DFT results

When La2O7SrW (#14) is calculated with r2SCAN+rVV10, the volume is 15 A^3/atom. When BiP5 (#11) is calculated with r2SCAN+rVV10, the volume is 22 A^3/atom. We ran hybrid DFT (HSE06) on GeMgNa2O4 (#82) and found that its volume is 13 A^3/atom. We ran DFT (r2SCAN) on CdHfO3 (cadmium hafnate) (#148) and found that its volume is 13 A^3/atom. We ran DFT (r2SCAN) on Hf5Si3 (#193) and found that its volume is 18 A^3/atom. We ran DFT (r2SCAN) on AuGa (P21/m) and found that its volume is 18 A^3/atom. When AuGa (Pnma) is measured, the volume is 17.14 Å³/atom (diffraction). When stannite Cu2CdSnSe4 (I-42m) is calculated with DFT (r2SCAN), the volume is 25 A^3/atom. As measured, it has a volume of 24.26 Å³/atom (diffraction). When B8Mn3Mo3 (#25) is calculated with DFT (r2SCAN), the volume is 9 A^3/atom. We ran r2SCAN+rVV10 on TlAsSe3 (R3m) and found that its volume is 25 A^3/atom. When C5H4O2N4 (#2) is calculated with r2SCAN+rVV10, the volume is 10 A^3/atom. When C5H4O2N4 (P-1) is measured, the volume is 11.40 Å³/atom (295 K, diffraction). When AuCeGe (#186) is calculated with DFT (r2SCAN), the volume is 23 A^3/atom. Experimentally, it has a volume of 22.79 Å³/atom (diffraction). When Cu2MgSiTe4 (#82) is calculated with r2SCAN+rVV10, the volume is 27 A^3/atom. We ran DFT (r2SCAN) on ordered Mg0.5Zn0.5SnAsP (#5) and found that its volume is 25 A^3/atom. When Mn3Ni34O40 (#139) is calculated with r2SCAN+U, the volume is 9 A^3/atom. We ran DFT (r2SCAN) on Ga2TbZn2 (#139) and found that its volume is 18 A^3/atom. We ran rev-vdW-DF2 on La4N3 (#166) and found that its volume is 22 A^3/atom. When ordered AgCd0.125Zn1.875BO4 (#82) is calculated with r2SCANh, the volume is 10 A^3/atom. When Al72BiN23O72 (#156) is calculated with DFT (r2SCAN), the volume is 9 A^3/atom. We ran DFT (r2SCAN) on orthorhombic copper germanium selenide (#44) and found that its volume is 22 A^3/atom. In the lab, Cu2GeSe3 (Cc) shows a volume of 21.48 Å³/atom (293 K, diffraction). When AsBiIn2S6 (#4) is calculated with r2SCAN+rVV10, the volume is 23 A^3/atom. We ran r2SCAN+rVV10 on Ca35N12RuTe18 (#1) and found that its volume is 24 A^3/atom. We ran DFT (r2SCAN) on Ga2GeO5 (P-1) and found that its volume is 11 A^3/atom. When NaNd4Se5 (#87) is calculated with DFT (r2SCAN), the volume is 27 A^3/atom. When Rb7O3F (Cmcm) is calculated with DFT (r2SCAN), the volume is 27 A^3/atom.